When orthorhombic palladium diselenide (after r2SCAN+rVV10 structural relaxation) is calculated with PBEsol-1/2, the computed least direct gap is 0.68 eV.
When Ca3WO6 (space group P21/c) is calculated with r2SCAN+D3, the volume is 12.7 Å³/atom. In the lab, it shows a volume of 12.91 Å³/atom (diffraction).
We ran BEEF-vdW on Tl6SI4 (space group P4/mnc, No. 128) and found that its formation energy is -0.66 eV/atom. Measurements on it find a formation enthalpy of -595 kJ/mol (at 298 K, by electromotive force measurements).
When kamiokite (Mo3Fe2O8) is calculated with revPBE, the formation energy is -1.50 eV/atom.